Computed values

crystal; space group; case; theory; remark; result; observed
Au; -; -; PBEsol; -; elastic constant C44 37.19 GPa; C44 42.4 GPa (single crystal, 300 K)
TaNbAsP; Pmm2, #25; -1.5% biaxial strain parallel to (001); PBE; -; calculated band gap 0.00 eV; -
LaCu; Pm-3m, #221; with the lattice vectors of LaAg; vdW-DF-C09; -; "density of states within about 0.2 eV of the Fermi level 1.049 states/eV per atom; mean Fermi velocity 4.488 10⁵ m/s"; -
Hf3ZrMoWN6; R3, #146; -; LAK; -; calculated band gap 0.00 eV; -
BaSb2O6; P-31m, #162; -; PBE; without LO-TO splitting; highest zone-center phonon 616 cm⁻¹; -
γ-GaSe; -; +2% biaxial strain parallel to (0001); PBE+D3; doubtful: the gap is so narrow that the bands may be inverted; electron effective mass 0.07 electron masses; unstrained GaSe (hexagonal, P63/mmc): electron mass 1.6 m_e (along c)
In5PAs4; R3m, #160; -; r²SCAN+D3(BJ); doubtful: the gap is so narrow that the bands may be inverted; hole mass (harmonic mean over directions) 0.049 m_e; -
V2Ta3C5; C2/m, #12; -; PET-MAD-S 1.6 (machine-learned potential); -; bulk modulus 243 GPa; -
alpha-PbO2-type TiO2; -; -0.5% strain applied along the [001] axis; PET-MAD-S 1.6 (machine-learned potential); -; lowest optical phonon at the zone centre (negative if imaginary) 128.5 cm⁻¹; -
CdZnW2O8; P2, #3; -; PBE0@PBE; -; calculated smallest direct gap 5.463 eV; -
Hf3Co3GeSi2; P-62m, #189; -; PBE; -; magnetic moment 0.08 μB per atom; -
BaSrTi2O6; Pm, #6; +2.4% biaxial strain parallel to (001); r2SCAN; doubtful; hole mass (harmonic mean over directions) 1.264 m_e; -